DFT results

At the PET-OMAD-S (machine-learned potential) level, a (110) slab of orthorhombic V₂Rh₃ [Immm] (4.3 Å thick layer) shows a surface formation energy of 2.03 J m-2.
At the HSE06 level, a germanium-for-gallium substitution (GeGa) (next to 3 As and 1 Sb) in rhombohedral ordered In₀.₂Ga₀.₈As₀.₆Sb₀.₄ [R3m] (1/12 substitution) (remark: doubtful: it includes the strain energy of another functional's geometry) shows a substitution energy E_sub of 1.47 eV.
At the HSE06 level, the (10-10) surface of LiCrSe2 [P-3m1] (9.5 Å film) shows a mean nearest-neighbour distance of 2.538 Å, an extent of the slab's atomic coordinates along the surface normal of 8.375 Å and a closest atom–atom distance of 2.449 Å.
According to LDA, cubic CoS₂ [Pa-3] has a density of states within about 0.4 eV of the Fermi energy of 0.495 states/eV per atom, a degree of spin polarisation around E_F of 40.92 % and a largest atomic spin magnetic moment of 0.897 μB. In experiments on it, the ordered moment is 0.9 μB (pyrite, for Co, 2 K).
At the rSCAN level, tetragonal SrPbSn₂O₆ [I-42m] (remark: doubtful: the cell and its end members may not have kept one structure) shows an enthalpy of mixing ΔH_mix from the I4/mcm end members SrSnO₃ and PbSnO₃ of -1.862 meV atom⁻¹.
According to HSE06, neutral sulfur on the selenium site (SSe) in orthorhombic ordered Cd₀.₇₅Zn₀.₂₅S₀.₇₅Se₀.₂₅ [Amm2] (cell size N_atoms = 32) has a theoretical maximum bandgap in the neighbourhood of the Fermi energy of 1.905 eV and a theoretical energy gap between occupied and unoccupied states of 1.905 eV.
According to WC, a (110) slab of tetragonal Y₃AuZn₂ [P4/mmm] (10.0 Å thick layer) (remark: doubtful: it includes the strain energy of another functional's geometry) has a surface formation energy of 1.38 J m-2.
According to r2SCAN+rVV10, a cobalt-for-copper substitution (CoCu) in cubic AuCuSi [F-43m] (1/8 substitution) has a density of states within about 0.4 eV of the Fermi energy of 0.377 states/eV per atom.